Calculated properties

C₁₇H₂₂B₁₀ (P1̄), at 6 GPa | PET-OMat-S+D3(BJ) (machine-learned potential) | volume per atom: 7 Å^3/atom [experimental value: C17H22B10 (P-1) at ambient pressure: volume = 9.63 Å³/atom (293 K, diffraction)]
intermetallic HfTiRh₆ (P4/mmm), +1.2% biaxial strain in the (001) plane | HSE06 hybrid DFT | volume per atom: 14 Å^3/atom